Computed values

formula	symmetry	case	functional	result	measured
Cu3 Mg2 Zn1	R-3m	-	DFT-PBE	shear modulus 37.6 GPa; elastic modulus (E) 99 GPa	-
Bi2 Cl7 K1	P1	-	r2SCAN+rVV10	formation enthalpy -1.42 eV atom⁻¹	-
Br1 Hg1 I1	Pnma	-	r2SCAN+D4	calculated minimum direct energy gap 2.35 eV	Br1 Hg1 I1 (alloy, Cmc21): band gap 2.7 eV (approximate absorption edge from UV-vis diffuse reflectance)
Pt2Te3Se	P-3m1	-	r2SCAN+rVV10	formation enthalpy -0.41 eV atom⁻¹	-
Ag1 Ga1 I4	I-4	-	DFT-HSE06	calculated band-gap energy 3.32 eV	-
Mn15 O16 Pb1	I-42m	-	r2SCAN+U	formation enthalpy -1.90 eV atom⁻¹	-
Cu1 Mg2 Mn3 O8	Cm	-	DFT-r2SCAN	maximum magnetic moment on an individual atom 3.27 μB; volume magnetization μ_0M 0.81 T; min(E_non-FM) − E_FM 2.2 meV per magnetic atom	-
Ba3EuBr4F4	P4mm	-	DFT-r2SCAN	mean atomic volume 24.5 Å^3/atom	-
Ba2 Mo1 O6 W1	Fm-3m	non-spin-polarized	DFT-r2SCAN	bulk modulus K 193 GPa	-
O4 Pu1 Rb1	P4/mmm	-	DFT-r2SCAN	net spin moment 0.00 μB/atom	-
Ni3 O8 Te1 Zn2	R-3m	-	DFT-r2SCAN	net spin moment 0.00 μB/atom	-
Nb1 S1 Ta8	P4/nmm	-	r2SCAN+rVV10	density 14.81 g cm⁻³; formation energy with respect to competing phases 1 meV per atom; E_coh 7.90 eV atom⁻¹; Fermi-level density of states 0.98 per eV per atom	-
Bi1 F6 Lu1	P-6	-	r2SCAN+rVV10	mean atomic volume 13.6 Å^3/atom	-
N1 Ru1 V2	P63/mmc	-	DFT-r2SCAN	formation enthalpy -0.80 eV atom⁻¹	-
F6 Tl1 V1	R-3m	-	DFT-r2SCAN	mean atomic volume 15.4 Å^3/atom	-
Ba1 Ca1 O6 Th2	Pmc21	-	r2SCANh	formation enthalpy -3.62 eV atom⁻¹	-
F3 Na1 Pd1	Cmcm	-	DFT-PBE	formation enthalpy -1.82 eV atom⁻¹	-
Hf1 Mo2	P63/mmc	-	DFT-PBE	net spin moment 0.00 μB/atom	-
Cu3 Se4 V1	P-43m	-	DFT-PBE	formation enthalpy -0.49 eV atom⁻¹	-
B1 Be2 Cu1 S4	Pmn21	-	DFT-HSE06	calculated minimum direct energy gap 3.85 eV	-
Ba1 S2 Sr1	R-3m	compare: mixture	DFT-PBE	V_atom (PBE) 30.43 Å^3/atom; formation energy (DFT-PBE) -2.138 eV atom⁻¹	-
Rh4 Sb1 Sc1 Ti2	I4/mmm	-	DFT-r2SCAN	mean atomic volume 15.7 Å^3/atom	-
Cd4 Cu3 O12 Th1	Im-3	-	DFT-r2SCAN	net spin moment 0.00 μB/atom	-
Ca1 Ge1 P2	I-42d	-	DFT-HSE06	calculated band-gap energy 1.54 eV	-
Cl6 Cr1 In1 Rb2	Fm-3m	-	r2SCAN+U	maximum magnetic moment on an individual atom 2.93 μB; volume magnetization μ_0M 0.00 T; min(E_non-FM) − E_FM -29 meV per magnetic atom	-
Rb2GaAlF6	Fm-3m	-	DFT-r2SCAN	formation enthalpy -3.11 eV atom⁻¹	-
Co8 Te1	I4/mmm	-	DFT-r2SCAN	density 9.32 g cm⁻³; formation energy with respect to competing phases 213 meV per atom; E_coh 4.27 eV atom⁻¹; Fermi-level density of states 0.82 per eV per atom	-
La4Al5Si3H4	Pmm2	-	DFT-r2SCAN	formation enthalpy -0.56 eV atom⁻¹	-
I3 Pt1	C2/c	-	r2SCAN+rVV10	net spin moment 0.00 μB/atom	-
NaBe(CO3)(OH)	P21	-	DD-r2SCANH	minimum direct energy gap less the fundamental gap with the dielectric-dependent hybrid DD-r²SCANH 0.52 eV	-
Mn7Ge3	I4/mmm	-	DFT-r2SCAN	calculated band-gap energy 0.00 eV	-
monoclinic Na2CoSiO4	-	-	r2SCAN+U	mean atomic volume 12.6 Å^3/atom	-